Simulation summary

With r²SCAN, we obtain for the Zr-Mn-Ni compound Zr8MnNi (#12) ([010] axis strained uniaxially by +0.75%) a cell volume per atom of 20.5 Å³ per atom. Calculations on CaFe2C2 (calcium iron carbide) (#139) (at 2 gigapascals) with PET-OMat-S (machine-learned potential) yield a cell volume per atom of 11.6 Å³ per atom. Calculations on HfBi2Sb (Cmc21) with MACE-MPA-0 (machine-learned potential) yield a cell volume per atom of 26.7 Å³ per atom. With GGA-PBEsol, we obtain for the Ta-Cr-Fe-Ru compound Ta2CrFeRu2 (#12) ([100] axis strained uniaxially by +4.5%) a cell volume per atom of 14.3 Å³ per atom. With BEEF-vdW, we obtain for Ti7Te (titanium telluride) (#225) (at 3 gigapascals) a cell volume per atom of 17.0 Å³ per atom. Calculations on Ba2CaS3 (barium calcium sulfide) (#164) with SevenNet-0 (machine-learned potential) yield a cell volume per atom of 29.9 Å³ per atom. Calculations on YInCu2Te4 (yttrium indium copper telluride) (#10) with r²SCAN yield a cell volume per atom of 28.2 Å³ per atom. Calculations on the Mg-Hf-Bi compound MgHfBi (#129) with GGA-PBEsol yield a cell volume per atom of 23.4 Å³ per atom. Calculations on Cs2YBiS4 (cesium yttrium bismuth sulfide) (#10) with HSE yield a cell volume per atom of 29.8 Å³ per atom. With r2SCAN+D3(BJ), we obtain for Ta2MoS4Te2 (P3m1) a cell volume per atom of 21.8 Å³ per atom. Calculations on Sc6CSb (R-3) with HSE yield a cell volume per atom of 21.4 Å³ per atom. Calculations on ordered PuSe0.25S0.75 (#221) with r²SCAN yield a cell volume per atom of 23.5 Å³ per atom. Calculations on ordered Hf1.5Ti0.5BiAs (#187) with r²SCAN yield a cell volume per atom of 21.8 Å³ per atom. Calculations on Co3GeSi (#63) (non-spin-polarized) with GGA-PBEsol yield a cell volume per atom of 11.6 Å³ per atom. With r²SCAN, we obtain for the Ag-Bi compound AgBi (#194) a cell volume per atom of 25.6 Å³ per atom. Calculations on HInO3Se (#2) with SevenNet-0 (machine-learned potential) yield a cell volume per atom of 14.5 Å³ per atom. With HSE, we obtain for C3OSn4 (#166) a cell volume per atom of 13.9 Å³ per atom. Calculations on the Ta-Nb-Pd compound TaNbPd (#129) (biaxial ε_∥ = -1.5%, (001) plane) with r²SCAN yield a cell volume per atom of 16.7 Å³ per atom. With MACE-MPA-0 (machine-learned potential), we obtain for Mo2CrTaN4 (molybdenum chromium tantalum nitride) (#164) a cell volume per atom of 9.9 Å³ per atom. Calculations on Ca2Ir4ZnSi3 (calcium iridium zinc silicide) (#115) with AM05 yield a cell volume per atom of 16.7 Å³ per atom. Calculations on Bi2CN2O2 (#164) (biaxial ε_∥ = -1.2%, (10-10) plane) with GGA-PBEsol yield a cell volume per atom of 15.3 Å³ per atom. With r²SCAN, we obtain for ordered Hf0.5Zr1.5PbAs (#156) a cell volume per atom of 22.8 Å³ per atom. Calculations on the Ag-Pd-Sn compound AgPd4Sn (#216) with SevenNet-l3i5 (machine-learned potential) yield a cell volume per atom of 17.5 Å³ per atom. Calculations on As2P3TeY6 (#12) with HSE yield a cell volume per atom of 24.3 Å³ per atom. Calculations on ordered Ta0.2Nb0.8N (#166) (at 6 gigapascals) with r²SCAN yield a cell volume per atom of 10.5 Å³ per atom. With PET-OMat-S (machine-learned potential), we obtain for Sc4PSeS2 (P2/m) (+1% biaxial strain in the (100) plane) a cell volume per atom of 19.0 Å³ per atom. With r²SCAN, we obtain for ordered NbCoGe0.5Si0.5 (#26) (at 16 gigapascals) a cell volume per atom of 12.7 Å³ per atom. Calculations on GeSe2 (I-42d) (+1.6% biaxial strain in the (001) plane) with PET-OMat-S (machine-learned potential) yield a cell volume per atom of 30.4 Å³ per atom. With HSE12s, we obtain for V2GaC (vanadium gallium carbide) (#166) a cell volume per atom of 11.6 Å³ per atom. Calculations on UCo5Si3 (P4/mmm) (+0.75% biaxial strain in the (001) plane) with MACE-MPA-0 (machine-learned potential) yield a cell volume per atom of 12.9 Å³ per atom. Calculations on Ru (biaxial ε_∥ = -1.6%, (0001) plane) with CHGNet 0.3.0 (machine-learned potential) yield a cell volume per atom of 13.8 Å³ per atom. In the lab, unstrained Ru (P63/mmc) shows a volume of 13.57 Å³/atom (diffraction). With PET-OMAD-S (machine-learned potential), we obtain for the Mg-Rh-Pt compound Mg6Rh2Pt (#164) (biaxial ε_∥ = -1%, (0001) plane) a cell volume per atom of 16.3 Å³ per atom.